DFT results

compound & space group & system & method & remark & result & expt. \\
\hline
Y₃ScIr₄ & P4/mmm & neutral Ir-on-Sc antisite defect, 32-atom cell & PBEsol & - & electronic DOS in a window of about ±0.4 eV centered on the Fermi energy 0.543 states/eV per atom & - \\
RuRh₃Co₂ & P3m1 & - & r2SCAN & - & electronic DOS in a window of about ±0.2 eV centered on the Fermi energy 1.165 states/eV per atom; electron spin polarization in an energy window around E_F -12.74 %; maximum atom-resolved spin moment 2.056 μB & - \\
(11-20)-oriented LaIrSbO₆ surface & P312 & 5.3 Å film & PBEsol & - & ionization potential 5.61 eV & - \\
stannite Cu₂HgGeTe₄ & - & - & r2SCAN & - & lattice parameter along the a axis 6.193 Å; lattice constant c 11.97 Å & a = 6.129 Å (tetragonal) \\
Au₄GeSb₃ & Pm-3m & neutral Sb-on-Ge antisite defect, 32-atom cell, from the pure elements & HSE06 & doubtful: it includes the strain energy of another functional's geometry & formation energy -0.51 eV & - \\
VPdTe₄ & Cm & isolated sheet, 1 layer & PBEsol & doubtful: it includes the strain energy of another functional's geometry & heat of formation -0.18 eV atom⁻¹ & - \\
YBr₃ (yttrium bromide) & R-3 & isolated sheet, 4 layers & HISS & - & m_e* 1.05 m_e & - \\
Mo₅Ag & C2/m & neutral Ag-on-Mo antisite defect (site 3 of 3), 36-atom cell & r2SCAN & - & maximum host-atom displacement Δr_max 0.126 Å & - \\
SbSeCl & R-3m & isolated sheet, 3 layers & HSE06+D3 & - & computed lowest direct bandgap 1.530 eV; reciprocal of the direction-averaged inverse hole effective mass 5.170 m_e & - \\
(11-20)-oriented Ba₄N₂HBr surface & R-3m & 6.0 Å film & r2SCAN+D3(BJ)-ATM & - & CBM depth below vacuum 1.26 eV & - \\
MnFeCu2Te4 & P-42m & - & r2SCAN & not the ground state; doubtful: the cell and its end members may not have kept one structure & enthalpy of mixing ΔH_mix from the P-43m end members MnCu₃Te₄ and MnFe₃Te₄ -41.50 meV per atom & - \\
ScAg₈Zn₂ & - & thin (110)-oriented layer, about 8 Å thick (on the ordered crystal's own axes) & HSE06 & - & electronic DOS in a window of about ±0.2 eV centered on the Fermi energy 0.360 states/eV per atom & - \\
Nb₂CSSe & - & neutral vacant S site in a sheet, 35-atom cell & r2SCAN & - & vertical distance between the top and bottom atoms 5.784 Å; average nearest-neighbor outward relaxation at the defect site 0.130 Å; maximum host-atom displacement Δr_max 0.141 Å & - \\
(11-20)-oriented LaIrGe surface & P6₃/mmc & 4.3 Å film & PBEsol & doubtful & work function φ 3.32 eV & - \\
CsCaMnCl6 & C2 & - & r2SCAN & doubtful & reciprocal of the direction-averaged inverse hole effective mass 9.062 m_e & - \\
KNaGdTaO₅ & P4/nmm & - & PBEsol & - & lattice parameter along the a axis 5.639 Å; lattice constant c 8.221 Å & - \\
MnSbTe & P21/c & (001) surface, 8.9 Å film & PBEsol & doubtful & work function φ 4.66 eV & - \\
(11-20)-oriented InAlPSb surface & P3m1 & 4.2 Å film & r2SCAN & - & CBM depth below vacuum 3.63 eV & - \\
ScRh₄ & C2/m & La replacing Sc, 1 in 6 & PBEsol & - & ΔE_sub 1.68 eV & - \\
Al2SSe2 & Imm2 & (110) surface, 10.8 Å film & LDA & - & computed lowest direct bandgap 2.334 eV & - \\
Y₅Al₃C₄ & P4/mbm & - & PBEsol & - & electronic DOS in a window of about ±0.4 eV centered on the Fermi energy 0.351 states/eV per atom & - \\
Ca₃LaNi₈ & R3m & neutral vacant Ca site (next to 1 Ca, 3 La and 12 Ni), 36-atom cell, from the pure elements & HSE06 & doubtful: it includes the strain energy of another functional's geometry & formation energy -0.20 eV & - \\
K₂CdSnS₄ & I-42m & - & SevenNet-l3i5 (machine-learned potential) & - & minimum optical phonon frequency ω_min at the Γ point (imaginary modes negative) 50.75 cm⁻¹ & - \\
VCrB2 & Amm2 & W substituting for V, 1 in 7 & PBEsol & - & ΔE_sub 1.06 eV & - \\
ZrCoCu₄ & F-43m & neutral Zr-on-Co antisite defect, 24-atom cell, from the pure elements & r2SCAN & - & formation energy 0.53 eV & - \\
CuSiO₃ (copper metasilicate) & Pmma & Ti replacing Si, 12.5% Ti & CAM-B3LYP & not the ground state & computed largest energy gap near the Fermi level 7.006 eV; computed electronic gap between occupied and empty levels 7.006 eV; M_tot per cell 8 μB; maximum atom-resolved spin moment 0.780 μB & undoped CuSiO3 (dehydrated dioptase, R-3): band gap = 3.52 eV (powder, 300 K, UV-VIS reflectance) \\
Lu₂Te₃ (lutetium(III) telluride) & R-3 & (11-20) surface, 3.7 Å film & r2SCAN & - & computed energy gap 1.32 eV & - \\
WAlO₄ & C2/m & Fe replacing Al, 1 in 8 & PBEsol & - & M_tot per cell 3 μB; maximum atom-resolved spin moment 2.738 μB & - \\
Ti₃TaNb₃C₇ & R3m & - & HSE06 & - & electronic DOS in a window of about ±0.4 eV centered on the Fermi energy 0.237 states/eV per atom & - \\
YZr2Pd9 & P4/mmm & neutral Pd vacancy (site 2 of 4), 24-atom cell, from the pure elements & r2SCAN+rVV10+SOC & - & formation energy 2.41 eV & - \\
(100)-oriented BeHg₃S₄ surface & I-42m & 14.0 Å film & r2SCAN & - & surface formation energy 0.54 J m-2 & - \\
(11-20)-oriented Co₄PdNi surface & P3m1 & 5.1 Å film & PBEsol & - & electronic DOS in a window of about ±0.2 eV centered on the Fermi energy 1.198 states/eV per atom; maximum atom-resolved spin moment 1.974 μB & - \\